First-principles data

With r2SCAN, we obtain for VPt₄Si₅ in P3m1 a volume of 16.1 Å³/atom.

Calculations on MnCrP₂ in P6₃/mmc with HSE06 (remark: doubtful) yield a volume of 16.0 Å³/atom.

With r2SCAN, we obtain for Au₂SiSe₃ in Cmc2₁ a volume of 26.8 Å³/atom.

With SevenNet-0 (machine-learned potential), we obtain for Y2Pt3Pd3 in Pmmm a volume of 17.7 Å³/atom.

With PBEsol, we obtain for MgHfPtZn in P42/mmc (+2.4% biaxial strain in the (001) plane) a volume of 16.9 Å³/atom.

With r2SCAN, we obtain for Mg₂Zn₃S₂Se₃ in Imm2 a volume of 22.7 Å³/atom.

With BEEF-vdW, we obtain for Cu2SnS2Se in Cmc21 a volume of 22.3 Å³/atom.

Calculations on TaNi in Pnma with BEEF-vdW yield a volume of 14.7 Å³/atom.

With OFR2, we obtain for Hf₃Mn₂Ag in P4/mmm a volume of 16.6 Å³/atom.

Calculations on GaBSb₂ in R3m with PET-OMat-S (machine-learned potential) yield a volume of 23.8 Å³/atom.

Calculations on AuAgCl₆ in P312 ((0001) in-plane biaxial strain of +1.5%) with r2SCAN yield a volume of 24.0 Å³/atom.

With PBEsol, we obtain for CdSnGePAs in P1 a volume of 23.5 Å³/atom.

With r2SCAN, we obtain for Sc₉Al₃N₂ in P-3m1 ((0001) in-plane biaxial strain of +3%) a volume of 19.5 Å³/atom.

With r2SCAN+D3(BJ)-ATM, we obtain for Sc₃TiSn₂N₂ in P3m1 a volume of 16.1 Å³/atom.

With r2SCAN, we obtain for PdAuSi4 in P4/mmm a volume of 17.1 Å³/atom.

Calculations on Ru₂Si in Fm-3m with MACE-MPA-0 (machine-learned potential) yield a volume of 15.2 Å³/atom.

With HISS, we obtain for LuCuP₂ in P4/nmm a volume of 16.0 Å³/atom.

With PBEsol, we obtain for URuGa₅ in P4/mmm (uniaxial [001] strain of +2.4%) a volume of 17.6 Å³/atom.

With rev-vdW-DF2, we obtain for AlGaPbBr₆ in R3 a volume of 33.4 Å³/atom.

Calculations on MgPb₃Sn₂Se₆ in P3m1 (uniaxial [11-20] strain of +2%) with PBEsol yield a volume of 26.6 Å³/atom.

With GAM, we obtain for MnIr4CuGe2 in P4/mmm (remark: not the ground state) a volume of 13.8 Å³/atom.

Calculations on Ca₄P₂ClI in R-3m with BLYP yield a volume of 29.2 Å³/atom.

With PBEsol, we obtain for HgGe₂O₅ in P-1 a volume of 11.8 Å³/atom.

Calculations on PtIn4 in Im-3m with MS-B86bl yield a volume of 25.1 Å³/atom.

Calculations on CaAuZn₂Ga in I4mm with PBEsol yield a volume of 19.0 Å³/atom.

Calculations on KTlCdZrS4 in I222 with PBEsol yield a volume of 24.5 Å³/atom.

Calculations on LiSc₂NbO₆ in R3 with r2SCAN yield a volume of 11.6 Å³/atom.

With r2SCAN, we obtain for ScCu₂O₄ in I4₁/a a volume of 9.9 Å³/atom.

Calculations on CoPdSi in P4/nmm with r2SCAN yield a volume of 12.5 Å³/atom.

With MACE-MPA-0 (machine-learned potential), we obtain for CdAl₄As₂P₂S in Pm ((001) in-plane biaxial strain of +0.75%) a volume of 22.9 Å³/atom.

With HISS, we obtain for HfN in P63/mmc (-2.25% uniaxial strain along [0001]) a volume of 11.3 Å³/atom. Measurements on unstrained HfN (Fm-3m) find a volume of 11.53 Å³/atom (diffraction).

With PBEsol, we obtain for CaBi2ZrO6 in R3 (at 8 GPa) a volume of 13.7 Å³/atom.